MACE-MPA-0 (machine-learned potential) run on orthorhombic MgCa₂O₃ in Immm, #71 finished: bulk modulus B0 = 111 GPa
GGA-PBEsol run on orthorhombic PbCdRb₂ in Cmcm, #63 finished: bulk modulus B0 = 12 GPa
PET-OMat-S (machine-learned potential) run on orthorhombic Ir₂Ta in Cmcm, #63 finished: bulk modulus B0 = 279 GPa
r²SCAN run on hexagonal Al₂CaAs₂ in P6₃/mmc, #194, in the unit cell of CaTl₂As₂ finished: bulk modulus B0 = 23 GPa
GGA-PBEsol run on monoclinic PtPd₆ in C2/m, #12 finished: bulk modulus B0 = 217 GPa
PET-OMat-S (machine-learned potential) run on tetragonal Ir₃MoTi₄ in I4/mmm, #139 finished: bulk modulus B0 = 210 GPa
GGA-PBEsol run on tetragonal Al₃WCo₂ in P4̄m2, #115 finished: bulk modulus B0 = 154 GPa
Stillinger-Weber (force field) run on Cd3Hg2STe4 in R3m finished: bulk modulus B0 = 46 GPa
r²SCAN run on orthorhombic FeV in Imma, #74 (remark: doubtful) finished: bulk modulus B0 = 155 GPa [measured: FeV (Pm-3m): bulk modulus 176 GPa (ultrasonic pulse-echo)]
r²SCAN run on A15 RuCr₃ in Pm3̄n, #223 finished: bulk modulus B0 = 286 GPa
r²SCAN run on cubic PtNiNb₆ in Pm3̄, #200 finished: bulk modulus B0 = 204 GPa
HSE run on tetragonal Ni₂TiZrSi₂ in P4̄m2, #115 finished: bulk modulus B0 = 167 GPa
r²SCAN run on orthorhombic CrZrSb in Pnma, #62 finished: bulk modulus B0 = 107 GPa
MACE-MPA-0 (machine-learned potential) run on monoclinic Pb₄CdSe₃Te₂ in Cm, #8 finished: bulk modulus B0 = 41 GPa
HSE run on Cr6AlP in Pm-3 finished: bulk modulus B0 = 272 GPa
GGA-PBEsol run on orthorhombic Ni₃Fe₈Mn in Pmmm, #47, in the unit cell of MnFe₈Pd₃ finished: bulk modulus B0 = 106 GPa